DFT results

Q: What does TM give for Ti2ZrVGe2 (P-4m2)?
A: The V/N is 16.6 A^3/atom.

Task: estimate the DFT-r2SCAN result for magnesium silicide (Mg2Si) (P-62m).
Answer: V/N 19.5 A^3/atom
When Mg2Si (Fm-3m) is measured, the volume is 21.22 Å³/atom (diffraction).